LDA run on Co1 Cu2 Ni1 [P4/mmm] finished: cell volume per atom = 10.5 Å³/atom
r2SCAN run on K3NaTe4O10 [Pm] finished: cell volume per atom = 21.3 Å³/atom
MS1 run on Ag1 O2 Pd1 [P63/mmc] finished: cell volume per atom = 13.5 Å³/atom
PBEsol run on C3 Ge1 Si5 Sn3 [Cm] finished: cell volume per atom = 18.1 Å³/atom
SCAN run on Ga1 Ti3 [Pm-3n] finished: cell volume per atom = 16.1 Å³/atom; vs measured: Ga1 Ti3 (P63/mmc): volume = 16.54 Å³/atom (diffraction)
r2SCAN+SOC run on Mo1 Ta8 W3 [Immm], at a pressure of 4 GPa finished: cell volume per atom = 16.9 Å³/atom
HSE12s+SOC run on Zr2CoAs4 [P-4m2] finished: cell volume per atom = 17.6 Å³/atom
PET-OMat-S (machine-learned potential) run on Ag1 Sb1 Se3 [Cmcm] finished: cell volume per atom = 25.5 Å³/atom
B3LYP run on Al1 Ga1 In3 N5 [R3m], +1.5% equibiaxial strain in (10-10) finished: cell volume per atom = 14.3 Å³/atom
BEEF-vdW run on Hg1 Pb3 Te4 [Cmmm] finished: cell volume per atom = 35.1 Å³/atom
PET-OMat-S (machine-learned potential) run on CdB2PbO6 [R-3], +1.2% biaxial strain in the (10-10) plane finished: cell volume per atom = 12.0 Å³/atom
MACE-MPA-0 (machine-learned potential) run on As2 Hf1 Ti2 Zr1 [I4mm], at a pressure of 2.5 GPa finished: cell volume per atom = 17.1 Å³/atom
HSE06 run on BaMg2Cu2 [I4/mmm], +1.5% uniaxial strain along [001] finished: cell volume per atom = 24.6 Å³/atom
r2SCAN+rVV10 run on Co1 Ge2 Ni1 [Pmc21] finished: cell volume per atom = 12.9 Å³/atom
HSE06 run on Fe1 La3 Sb1 [P4mm] finished: cell volume per atom = 28.9 Å³/atom
LDA run on Bi2 S1 Se2 [R-3m] finished: cell volume per atom = 26.6 Å³/atom